## InPtMg2Sr (I4mm, tetragonal)
DFT (r2SCAN) results
electric field gradient Vzz at Sr: 5.15 ×10²¹ V/m²
EFG asymmetry (Sr): 0.00
magnitude of the Sr quadrupole coupling constant: 38.0 MHz
max. NQR freq. (Sr): 6.33 MHz
electric field gradient Vzz at Mg: -0.99 ×10²¹ V/m²
EFG asymmetry (Mg): 0.93

## As (P-3m1, trigonal)
hybrid DFT (HSE06) results
calculated band-gap energy: 0.00 eV
observed: As (Cmce): band gap = 0.29 eV (quoted from a scanning tunnelling study)

## Sn2Ni2Ba (C2/m, monoclinic)
DFT (r2SCAN) results
V/N: 23.3 Å^3/atom

## Co4MgP12O36 (P1, triclinic)
r2SCAN+U results
P–O nearest-neighbor distance: 1.47 Å
Co–O nearest-neighbor distance: 1.95 Å
Mg–O nearest-neighbor distance: 2.05 Å

## YPtZnGe2 (I-4m2)
DFT (r2SCAN) results
width of the energy range where the principal components of Re ε differ in sign: 0.03 eV
mean imaginary dielectric constant ε₂ due to interband transitions at wavelengths of 800 to 2500 nm: 26

## CaAg2GeS4 (I-42m)
r2SCAN shifted to the HSE06 gap results
refractive index at 589 nm (E ⊥ c): 2.75
refractive index at 589 nm for light polarized along c: 2.46

## Ag2RhZr (I4/mmm, tetragonal)
DFT (r2SCAN) results
Re εr at 633 nm wavelength: 20
imaginary part of the relative permittivity at 633 nm: 21

## Fe5WV4 (P4/mmm, tetragonal)
DFT (r2SCAN) results
density of states at the Fermi level with spin-orbit coupling: 0.77 per eV per atom
SOC-corrected cohesive energy: 4.91 eV per atom

## ZnIrBa3 (P21/m, monoclinic)
r2SCAN+rVV10 results
formation energy: -0.18 eV per atom

## Sr2Co2O5 (C2)
r2SCAN+U results
me* along b: 13 m₀
electron m* at 4° relative to the c axis: 24 m₀
conduction-band effective mass 4° off the bc-plane normal: 44 m₀

## Sc2YLaS4 (P2/m, monoclinic)
DFT (r2SCAN) results
formation energy: -2.19 eV per atom

## LaRu2As2 (P4/nmm)
DFT (r2SCAN) results
450 nm reflectance: 39 %
550 nm reflectance: 50 %
633 nm reflectance: 51 %
650 nm reflectance: 51 %

## Ni5Rh2Zn (Fmmm)
DFT (r2SCAN) results
mean net atomic charge of Ni from Bader analysis: 0.04 e
mean net atomic charge of Rh from Bader analysis: -0.28 e
mean net atomic charge of Zn from Bader analysis: 0.35 e

## Ga5Ru6Cr (Cmmm, orthorhombic)
DFT (r2SCAN) results
Ru–Ga nearest-neighbor distance: 2.56 Å
Cr–Ru nearest-neighbor distance: 2.61 Å

## ScCdKCl6 (P-31c, trigonal)
r2SCAN+rVV10 results
electric field gradient Vzz at K: -0.41 ×10²¹ V/m²
EFG asymmetry (K): 0.00
magnitude of the K quadrupole coupling constant: 0.593 MHz
max. NQR freq. (K): 0.296 MHz
electric field gradient Vzz at Cd: 0.87 ×10²¹ V/m²
EFG asymmetry (Cd): 0.00

## Mn3TlBr8 (R-3m, rhombohedral)
r2SCAN+U+rVV10 results
μ_0M_s: 0.50 T
spin polarization of the density of states at the Fermi level: -30 %